{"formula": "ZnMg5O6", "sg": "Amm2", "case": "neutral magnesium vacancy (site 2 of 5), 48-atom simulation cell, with respect to the elemental phases", "xc": "GGA-PBEsol", "formation energy [eV]": 8.1}
{"formula": "Nb2SeS3Br4", "sg": "Cm", "case": "sheet, 3 layers", "xc": "PBE+D3(BJ)", "electron affinity [eV]": 4.2}
{"formula": "ordered Hf0.75Ti0.25N", "sg": "Pm-3m", "case": "carbon incorporated on the nitrogen sublattice (next to 4 Hf and 2 Ti), 1-in-16 replacement", "xc": "LAK", "remark": "doubtful: it includes the strain energy of another functional's geometry", "substitution energy [eV]": 1.0}
{"formula": "HfSiO4", "sg": "P6_3mc", "observed": "HfSiO4 (I41/amd): volume 10.73 Å³/atom (diffraction)", "xc": "GGA-PBEsol", "volume [Å³/atom]": 23}